DFT results

| Formula | Symmetry | Case | Functional | Result | observed |
|---|---|---|---|---|---|
| V6Ni7Si16 | Fm-3m | - | PBE | lattice constant a 11.29 Å | - |
| AlCu | R-3m | - | PBE | lattice constant a 2.782 Å; lattice constant c 12.36 Å; density 5.442 g/cm³; mean distance to the nearest neighbour 2.613 Å; shortest distance from Al to its first shell of neighbours 2.613 Å; longest distance from Al to its first shell of neighbours 2.782 Å | AlCu (η, C2/m): density = 5.31 g/cm³ |
| GaN | P63/mmc | at 2 GPa | rev-vdW-DF2 | lattice constant a 3.193 Å; density 4.744 g/cm³; mean distance to the nearest neighbour 1.844 Å; mean distance from the Ga site to its 3 nearest neighbours 1.844 Å | GaN (zincblende, wurtzite) at ambient pressure: density = 6.1 g/cm³ (300 K) |
| Hf3ZrS7Se | Cm | uniaxial strain ε = +2.4% along [010] | PBE+D3(BJ) | lattice constant a 23.88 Å; lattice constant b 3.708 Å; lattice constant c 6.239 Å; density 5.778 g/cm³; mean distance to the nearest neighbour 2.544 Å; shortest distance from Zr to its first shell of neighbours 2.541 Å | - |
| Gd2Zn6Ge3 | P-62m | - | PBE+U | lattice constant a 7.624 Å; lattice constant c 4.059 Å | a = 7.594, c = 4.029 Å (X-ray powder diffraction) |
| Sn2S3Se | P3m1 | at 0.5 GPa | PBE+D3(BJ) | lattice constant a 3.704 Å; lattice constant c 11.58 Å; density 4.981 g/cm³; mean distance to the nearest neighbour 2.609 Å; shortest distance from Se to its first shell of neighbours 2.688 Å; longest distance from Se to its first shell of neighbours 2.688 Å | - |
| In2Ga2AlSb5 | R3m | +0.75% biaxial strain in the (0001) plane | PBE | lattice constant a 4.553 Å; lattice constant c 55.12 Å; density 5.058 g/cm³; mean distance to the nearest neighbour 2.744 Å; shortest distance from Ga to its first shell of neighbours 2.692 Å; longest distance from Ga to its first shell of neighbours 2.756 Å | - |
| Hf2ZrTiN4 | P2/m | ε_biax = +2% in the (100) plane | PBEsol | lattice constant a 5.382 Å; lattice constant b 3.214 Å; lattice constant c 5.560 Å; density 10.16 g/cm³; mean distance to the nearest neighbour 2.230 Å; shortest distance from Zr to its first shell of neighbours 2.270 Å | - |
| YSc4In2N7 | Cm | uniaxial strain ε = +2.4% along [010] | PBEsol | lattice constant a 14.01 Å; lattice constant b 3.331 Å; lattice constant c 7.869 Å; density 5.793 g/cm³; mean distance to the nearest neighbour 2.243 Å; shortest distance from In to its first shell of neighbours 2.218 Å | - |
| Tm2V2O7 | Fd-3m | - | PBE+U | lattice constant a 10.03 Å | a = 9.973 Å (neutron diffraction) |
| CuPt-ordered GaAlAs2 | R3m | +1.5% uniaxial strain along [1-100] | PBE | lattice constant a 4.110 Å; lattice constant c 19.87 Å; density 4.269 g/cm³; mean distance to the nearest neighbour 2.490 Å; shortest distance from Ga to its first shell of neighbours 2.501 Å; longest distance from Ga to its first shell of neighbours 2.513 Å | - |
| RuPt2NiGe4 | Pm | uniaxial strain ε = -1.5% along [010] | PBEsol | lattice constant a 5.539 Å; lattice constant b 3.523 Å; lattice constant c 6.191 Å; density 11.55 g/cm³; mean distance to the nearest neighbour 2.443 Å; shortest distance from Ru to its first shell of neighbours 2.475 Å | - |
| WMo2N3 | P63/mmc | ε_biax = -0.8% in the (0001) plane | PBEsol | lattice constant a 2.811 Å; lattice constant c 17.10 Å; density 11.86 g/cm³; mean distance to the nearest neighbour 2.154 Å; shortest distance from W to its first shell of neighbours 2.156 Å; longest distance from W to its first shell of neighbours 2.156 Å | - |
| TiCoNiSi6 | P3m1 | at 2.5 GPa | PBE | lattice constant a 3.670 Å; lattice constant c 10.80 Å; density 4.403 g/cm³; mean distance to the nearest neighbour 2.325 Å; shortest distance from Ti to its first shell of neighbours 2.593 Å; longest distance from Ti to its first shell of neighbours 2.827 Å | - |
| Sc3InAl2N6 | P4mm | ε_biax = -0.8% in the (001) plane | PBE | lattice constant a 3.128 Å; lattice constant c 13.26 Å; density 4.963 g/cm³; mean distance to the nearest neighbour 2.105 Å; shortest distance from N to its first shell of neighbours 2.055 Å; longest distance from N to its first shell of neighbours 2.501 Å | - |
| Au4InSn | C2 | ε_biax = +0.8% in the (001) plane | PBEsol | lattice constant a 8.777 Å; lattice constant b 4.958 Å; lattice constant c 6.369 Å; density 14.58 g/cm³; mean distance to the nearest neighbour 2.862 Å; shortest distance from Au to its first shell of neighbours 2.857 Å | - |
| Nb5Ge3 | I4/mcm | - | PBE | lattice constant a 6.707 Å; lattice constant c 12.07 Å; density 8.349 g/cm³; mean distance to the nearest neighbour 2.642 Å | a = 10.165, c = 5.135 Å (tetragonal, X-ray diffraction), density = 8.55 g/cm³ (W5Si3 type, X-ray density) |
| Al4As3Sb | R3m | - | PBE | lattice constant a 4.141 Å; lattice constant c 40.64 Å; density 3.751 g/cm³; mean distance to the nearest neighbour 2.505 Å; shortest distance from Sb to its first shell of neighbours 2.609 Å; longest distance from Sb to its first shell of neighbours 2.682 Å | - |
| HfNbIr2O8 | C2/m | +1% uniaxial strain along [001] | PBE | lattice constant a 9.300 Å; lattice constant b 6.391 Å; lattice constant c 4.733 Å; density 9.254 g/cm³; mean distance to the nearest neighbour 2.021 Å; shortest distance from O to its first shell of neighbours 2.000 Å | - |
| HfTiNbN3 | P-3m1 | uniaxial strain ε = +3% along [0001] | r2SCAN | lattice constant a 3.081 Å; lattice constant c 15.65 Å; density 9.328 g/cm³; mean distance to the nearest neighbour 2.185 Å; shortest distance from N to its first shell of neighbours 2.116 Å; longest distance from N to its first shell of neighbours 2.248 Å | - |
| TaWNi6 | P-6m2 | ε_biax = -2.4% in the (0001) plane | r2SCAN | lattice constant a 4.934 Å; lattice constant c 4.344 Å; density 13.00 g/cm³; mean distance to the nearest neighbour 2.446 Å; shortest distance from Ni to its first shell of neighbours 2.420 Å; longest distance from Ni to its first shell of neighbours 2.612 Å | - |
| SnGe | I-4m2 | - | PBEsol | lattice constant a 5.451 Å; lattice constant c 3.043 Å; density 7.029 g/cm³; mean distance to the nearest neighbour 2.830 Å | - |
| Na3As-type sodium antimonide | - | - | r2SCAN | lattice constant a 5.319 Å; lattice constant c 9.475 Å; density 2.728 g/cm³; mean distance to the nearest neighbour 3.111 Å; shortest distance from Na to its first shell of neighbours 3.071 Å; longest distance from Na to its first shell of neighbours 3.457 Å | a = 5.37 Å (hP8), density = 2.67 g/cm³ (Na3As type) |
| RuCoIr2Si8 | P2/m | uniaxial strain ε = -3% along [010] | PBE | lattice constant a 7.099 Å; lattice constant b 3.768 Å; lattice constant c 7.125 Å; density 7.223 g/cm³; mean distance to the nearest neighbour 2.368 Å; shortest distance from Ru to its first shell of neighbours 2.414 Å | - |
| Ga2AlN3 | P63mc | - | PBEsol | lattice constant a 3.159 Å; lattice constant c 15.39 Å; density 5.207 g/cm³; mean distance to the nearest neighbour 1.919 Å | - |
| NiAs-type MoN | P63/mmc | - | PBE | lattice constant a 2.854 Å; lattice constant c 5.684 Å; density 9.108 g/cm³; mean distance to the nearest neighbour 2.176 Å | MoN (hexagonal): density = 9.18 g/cm³ (theoretical density) |
| ZnGeN2 (zinc germanium nitride) | R3m | external pressure of 3 GPa | PBEsol | lattice constant a 3.168 Å; lattice constant c 15.67 Å; density 6.072 g/cm³; mean distance to the nearest neighbour 1.872 Å; shortest distance from Zn to its first shell of neighbours 1.945 Å; longest distance from Zn to its first shell of neighbours 2.059 Å | - |
| CuGaW2O8 | P2 | ε_biax = +1.5% in the (100) plane | PBEsol | lattice constant a 4.533 Å; lattice constant b 5.720 Å; lattice constant c 5.012 Å; density 8.036 g/cm³; mean distance to the nearest neighbour 1.897 Å; shortest distance from Cu to its first shell of neighbours 2.066 Å | - |
| YFeCu | Imma | ε_biax = +1% in the (001) plane | PBE | lattice constant a 5.122 Å; lattice constant b 5.218 Å; lattice constant c 7.466 Å; density 6.934 g/cm³; mean distance to the nearest neighbour 2.727 Å; shortest distance from Y to its first shell of neighbours 3.011 Å | - |
| HfSe2 (hafnium diselenide) | - | two-dimensional (2D) nanosheet | PBE | lattice constant a 3.770 Å; mean distance to the nearest neighbour 2.688 Å; height between the outermost atoms 3.154 Å | - |
| Sr2LaNi4O8 | Amm2 | - | PBE+U | lattice constant a 3.848 Å; lattice constant b 3.996 Å; lattice constant c 26.93 Å | - |
| HfMoN2 | Imm2 | - | PBE | lattice constant a 2.996 Å; lattice constant b 11.57 Å; lattice constant c 5.085 Å; density 11.39 g/cm³; mean distance to the nearest neighbour 2.211 Å | - |